First-principles data

compound, space group, case, functional, result, experiment
rhombohedral Zn3BeS4, "R3m, no. 160", "+2.4% [1-100] uniaxial strain, lateral dimensions fixed", HSE, computed smallest direct gap 3.679 eV, -
K2NaLiZn2Se4, C222, -, LC-ωPBE, computed smallest direct gap 7.303 eV, -
cubic Na2KSb, "Fm-3m, no. 225", -, PBEsol+D3(BJ), computed smallest direct gap 1.113 eV, "band gap = 1.0 eV (cubic, p-type photocathode)"
rhombohedral Ga6InP7, "R3m, no. 160", -, PBEsol+D3, computed smallest direct gap 1.184 eV, -
tetragonal InScN2, "P-4m2, no. 115", -0.75% uniaxial strain parallel to [001], GGA-PBEsol, computed smallest direct gap 1.948 eV, -
MgZn3S2Se2, P3m1, -, HSE, computed smallest direct gap 2.766 eV, -
triclinic NiO2F2, "P-1, no. 2", same cell size and shape as PdO2F2, HSE, computed smallest direct gap 2.319 eV; maximum site-projected spin moment 1.596 μB, -
orthorhombic GaInNa2H4, "Amm2, no. 38", +2.4% uniaxial strain parallel to [001], optB88-vdW, computed smallest direct gap 0.909 eV, -
orthorhombic Al2GaN3, "Immm, no. 71", under 6 GPa pressure, HSE, computed smallest direct gap 4.475 eV, "Al2GaN3 (alloy, P63mc): band gap = 4.87 eV (film, optical transmittance and reflectance)"
trigonal Ca2SrO3, "P-3m1, no. 164", -, AM05, computed smallest direct gap 3.663 eV, -
orthorhombic GaBNAs, "Pmc21, no. 26", -, HSE, computed smallest direct gap 0.592 eV, -
rhombohedral Pb4SSe2Te, "R3m, no. 160", under 3 GPa pressure, HSE, computed smallest direct gap 0.715 eV, -
rhombohedral YKSe2, "R3m, no. 160", -, HSE, computed smallest direct gap 3.777 eV, -
tetragonal PbLi2GeS4, "I-42m, no. 121", same cell size and shape as Li2PbGeSe4, vdW-DF3-opt2, computed smallest direct gap 2.132 eV, -
layered hexagonal MoMgN2, -, -, RS-DDH, computed smallest direct gap 2.183 eV, -
NaHS, Cmcm, -, r²SCANh, computed smallest direct gap 4.369 eV, -
trigonal AlHgSF, "P3m1, no. 156", -, vdW-DF3-opt2, computed smallest direct gap 1.865 eV, -
tetragonal In2ZnGeN4, "I-42m, no. 121", -, GGA-PBEsol, computed smallest direct gap 0.416 eV, -
rhombohedral SnIn2ZnO6, "R3, no. 146", +2.4% uniaxial strain parallel to [0001], r²SCAN0, computed smallest direct gap 4.044 eV, -
Zn2SiO4-III, "Pnma, no. 62", "+1% (010) biaxial strain, out-of-plane dimension fixed", DD-PBE0, computed smallest direct gap 6.277 eV, "unstrained Zn2SiO4 (willemite, R-3): band gap = 5.4 eV"
tetragonal Li2Ca2SeTeF2, "P4mm, no. 99", -, GGA-PBEsol, computed smallest direct gap 2.266 eV, -
trigonal KNa2At3, "P-3m1, no. 164", -, DD-r²SCANH, computed smallest direct gap 4.823 eV, -
Li2MgZnH6, R3, -, N12, computed smallest direct gap 2.864 eV, -
monoclinic Ca5B3O9F, "Cm, no. 8", -1.5% uniaxial strain parallel to [010], GGA-PBEsol, computed smallest direct gap 4.290 eV, -
cubic RhYTe, "F-43m, no. 216", same cell size and shape as ScRhTe, B3LYP, computed smallest direct gap 1.958 eV, -
tetragonal Sr4PBiO, "I4mm, no. 107", -, HSE, computed smallest direct gap 1.747 eV, -
monoclinic Sr2CN2BrI, "Cm, no. 8", -, HISS+SOC, computed smallest direct gap 5.626 eV, -
CdZn3S2Se2, Amm2, -, DD-RSH-CAM, computed smallest direct gap 2.765 eV, -
tetragonal CdCaSi2N4, "I-4, no. 82", -, HSE, computed smallest direct gap 4.024 eV, -
orthorhombic ZnCu2SiSe2Te2, "Fmm2, no. 42", -, HSE, computed smallest direct gap 1.089 eV; harmonic mean of the directional hole effective masses 0.292 m_0, -
BaSr2Tl3S3Cl3, Cm, -1% biaxial strain in the (001) plane, HSE, computed smallest direct gap 3.526 eV, -
CdHgS2, I-42d, +1.5% biaxial strain in the (100) plane, HSE, computed smallest direct gap 1.130 eV; E_strained − E_unstrained 1.751 meV atom⁻¹; mean in-plane stress σ∥ (positive = tensile) 0.723 GPa, -